DFT results

At the DFT-PBEsol level, tetragonal As2BaFe2 (space group I4/mmm, #139) shows a lattice constant a of 3.913 Å, a lattice constant c of 12.39 Å, a density of 6.984 g/cm³, a mean distance to the nearest neighbour of 2.507 Å and a shortest distance between two atoms of 2.294 Å. As measured, it has a = 3.96, c = 12.99 Å (tetragonal, 298 K).

At the DFT-r2SCAN level, the point defect Si_{In} in blue gold (AuIn2) (1 in 16) shows a lattice constant a of 6.543 Å, a mean distance from the doped site to its 4 nearest neighbours of 2.682 Å and a change in volume per atom of -1.307 %.

According to DFT-PBEsol, CdGeN2 (space group P3m1, #156) has a lattice constant a of 3.276 Å, a lattice constant c of 5.765 Å, a density of 6.603 g/cm³, a mean distance to the nearest neighbour of 1.929 Å and a shortest distance between two atoms of 1.772 Å.

At the PBE+D3(BJ) level, the point defect Sb_{Se} in Se (space group P3121, #152) (3.7% Sb) shows a lattice constant a of 4.088 Å, a lattice constant c of 5.116 Å, a mean distance from the doped site to its 2 nearest neighbours of 2.653 Å and a change in volume per atom of 1.331 %.

According to DFT-PBEsol, the point defect Br_{S} in a sheet of SSeW (1 in 12) has a lattice constant a of 3.209 Å, a height between the outermost atoms of 3.530 Å, a mean distance from the doped site to its 3 nearest neighbours of 2.626 Å and a change in area per atom of 0.042 %.

According to DFT-PBEsol, GaHgO4Sc (space group R3m, #160) has a lattice constant a of 3.328 Å, a lattice constant c of 27.29 Å, a density of 7.216 g/cm³, a mean distance to the nearest neighbour of 2.005 Å and a shortest distance between two atoms of 1.888 Å.

According to DFT-r2SCAN, Ga substituting for Ru in RuO2 (space group P42/mnm) (1 in 8) has a lattice constant a of 4.486 Å, a lattice constant c of 3.099 Å, a mean distance from the doped site to its 6 nearest neighbours of 1.983 Å and a change in volume per atom of -0.334 %.

At the r²SCAN+D3(BJ) level, S4VW (space group P-6m2, #187) shows a lattice constant a of 3.169 Å and a lattice constant c of 12.19 Å.

According to DFT-r2SCAN, GeSi5N8 (space group I-4) has a lattice constant a of 6.489 Å and a lattice constant c of 6.532 Å.

According to DFT-PBE, TlBiTe2 (space group R-3m) has a lattice constant a of 4.584 Å, a lattice constant c of 23.94 Å, a density of 7.645 g/cm³, a mean distance to the nearest neighbour of 3.252 Å and a shortest distance between two atoms of 3.185 Å. Measurements on it find a = 4.526, c = 23.12 Å (X-ray diffraction) and a density of 8.06 g/cm³ (rhombohedral, experimental density).

At the DFT-r2SCAN level, the point defect Ga_{Si} (site 1 of 2) in C2MoSi (space group P3m1, #156) (25% Ga) shows a lattice constant a of 3.152 Å, a lattice constant c of 11.03 Å and a change in volume per atom of 2.605 %.

According to PBE+D3(BJ), Sb2SeTe2 (space group P1, #1) has a lattice constant a of 4.189 Å, a lattice constant b of 7.255 Å and a lattice constant c of 10.11 Å.

At the DFT-r2SCAN level, the point defect Ga_{Si} in alpha-ThSi2-type LaSi2 (1 in 20) shows a lattice constant a of 4.376 Å, a lattice constant c of 13.74 Å, a mean distance from the doped site to its 3 nearest neighbours of 2.429 Å and a change in volume per atom of 0.340 %.

According to DFT-PBEsol, Ge4TeSe3 (space group R3m) has a lattice constant a of 7.973 Å and a lattice constant c of 10.11 Å.

At the DFT-PBEsol level, the point defect Si_{Al} in Al2CNTi4 (space group P-3m1, #164) (1 in 8) shows a lattice constant a of 2.998 Å, a lattice constant c of 13.47 Å, a mean distance from the doped site to its 12 nearest neighbours of 2.888 Å and a change in volume per atom of -1.053 %.

At the rev-vdW-DF2 level, the point defect Br_{S} (site 2 of 4) in GeS4Sb2 (space group R3m, #160) (1 in 16) shows a lattice constant a of 3.870 Å, a lattice constant c of 38.71 Å, a mean distance from the doped site to its 3 nearest neighbours of 2.977 Å and a change in volume per atom of 3.115 %.

At the DFT-PBEsol level, the point defect S_{As} in pyrite-type As2Pt (6.25% S) shows a lattice constant a of 5.986 Å, a mean distance from the doped site to its 4 nearest neighbours of 2.458 Å and a change in volume per atom of -0.049 %.

At the DFT-PBE level, Si substituting for Al (site 2 of 2) in ScAlN2 (space group C2/m) (1 in 6) shows a lattice constant a of 15.89 Å, a lattice constant b of 3.038 Å, a lattice constant c of 5.350 Å, a mean distance from the doped site to its 6 nearest neighbours of 2.067 Å and a change in volume per atom of 0.525 %.

At the DFT-r2SCAN level, Se substituting for S (site 4 of 5) in 15R-ZnS (space group R3m) (1 in 20) shows a lattice constant a of 3.819 Å, a lattice constant c of 46.85 Å, a mean distance from the doped site to its 4 nearest neighbours of 2.418 Å and a change in volume per atom of 0.771 %.

At the DFT-PBE level, NiTi (space group P21/m, #11) (under -1.5% of biaxial strain in the (010) plane) shows a lattice constant a of 2.883 Å, a lattice constant b of 4.086 Å and a lattice constant c of 4.849 Å. Measurements on NiTi (P21/m) find a = 2.885, b = 4.12, c = 4.622 Å (powder, X-ray diffraction, on the paper's own axes).

At the DFT-PBE level, AsB2Sb (space group P-4m2, #115) shows a lattice constant a of 3.568 Å and a lattice constant c of 5.070 Å.

According to DFT-PBE, a (100)-cut slab of IrRh5 (about 13 Å thick ({111} on the underlying cubic axes)) has a lattice constant a of 2.712 Å, a lattice constant b of 4.698 Å, a mean distance to the nearest neighbour of 2.679 Å and a height between the outermost atoms of 10.99 Å.

According to DFT-PBE, a (10-10) film of ZrGe (about 10 Å thick) has a lattice constant a of 3.811 Å, a lattice constant b of 6.848 Å, a mean distance to the nearest neighbour of 2.731 Å and a height between the outermost atoms of 8.435 Å.

At the DFT-PBEsol level, CuFeMgMo (space group P4mm, #99) shows a lattice constant a of 2.641 Å, a lattice constant c of 7.959 Å, a density of 7.167 g/cm³, a mean distance to the nearest neighbour of 2.572 Å and a shortest distance between two atoms of 2.504 Å.

At the DFT-PBE level, HfO4Zr (space group Pmmn, #59) shows a lattice constant a of 3.605 Å, a lattice constant b of 3.605 Å, a lattice constant c of 10.53 Å, a density of 8.104 g/cm³, a mean distance to the nearest neighbour of 2.069 Å and a shortest distance between two atoms of 2.065 Å.

According to DFT-r2SCAN, the point defect La_{Mg} in MgO2Zn (space group P3m1, #156) (1 in 9) has a lattice constant a of 3.326 Å, a lattice constant c of 5.160 Å, a mean distance from the doped site to its 4 nearest neighbours of 2.269 Å and a change in volume per atom of 4.702 %.

According to DFT-PBEsol, InN6Sc2Y3 (space group P2/m, #10) has a lattice constant a of 5.745 Å, a lattice constant b of 3.333 Å and a lattice constant c of 8.151 Å.

According to DFT-r2SCAN, the point defect Zn_{In} in GaIn2P3 (space group Imm2, #44) (1 in 10) has a lattice constant a of 4.022 Å, a lattice constant b of 12.13 Å, a lattice constant c of 5.750 Å, a mean distance from the doped site to its 4 nearest neighbours of 2.386 Å and a change in volume per atom of -1.821 %.

At the DFT-PBE level, the point defect Bi_{Ge} (next to 4 Ge) in CGe2Si2 (space group Cm, #8) (1 in 12) shows a lattice constant a of 6.342 Å, a lattice constant b of 3.657 Å, a lattice constant c of 15.67 Å, a mean distance from the doped site to its 4 nearest neighbours of 2.675 Å and a change in volume per atom of 2.259 %.

At the PBE+D3(BJ) level, the point defect I_{S} (site 1 of 7) in S7SeW4 (space group P3m1, #156) (1 in 28) shows a lattice constant a of 3.174 Å, a lattice constant c of 24.73 Å, a mean distance from the doped site to its 3 nearest neighbours of 2.794 Å and a change in volume per atom of 1.608 %.

According to DFT-PBEsol, Li substituting for Mg in akimotoite (MgSiO3) (space group R-3) (1 in 8) has a lattice constant a of 4.740 Å, a lattice constant c of 13.61 Å, a mean distance from the doped site to its 6 nearest neighbours of 2.144 Å and a change in volume per atom of -0.065 %.

At the DFT-PBEsol level, Ti substituting for Hf (site 3 of 5) in Hf5VC2N4 (space group Cm) (1 in 15) shows a lattice constant a of 10.49 Å, a lattice constant b of 3.175 Å, a lattice constant c of 8.906 Å, a mean distance from the doped site to its 6 nearest neighbours of 2.203 Å and a change in volume per atom of -0.880 %.